Young's modulus: calculated and measured

CuInTe2 (I-42d). Measurements give 64 GPa (chalcopyrite, ultrasound). Calculations give 54.96 GPa with DFT-PBEsol, 55.9 GPa with DFT-HSE06 and 56.6 GPa with PBE0.

alpha-MoSi2 (I4/mmm). Measurements give 440 GPa (at room temperature), 406 GPa (ceramic, 95% dense), 421 GPa (ceramic) and 420 GPa. Calculations give 454 GPa with DFT-r2SCAN, 454 GPa with DFT (LDA) and 443.7 GPa with DFT-PBEsol.

rock-salt TiN. Measurements give 440 GPa. Calculations give 524 GPa with DFT (LDA), 495 GPa with DFT-r2SCAN and 456.7 GPa with DFT-PBE.

alpha-Si3N4. Measurements give 320 GPa (α, ceramic) and 310 GPa (α, ceramic). Calculations give 362 GPa with DFT-r2SCAN, 335.3 GPa with MACE-MPA-0 (machine-learned potential) and 328.4 GPa with DFT-PBEsol.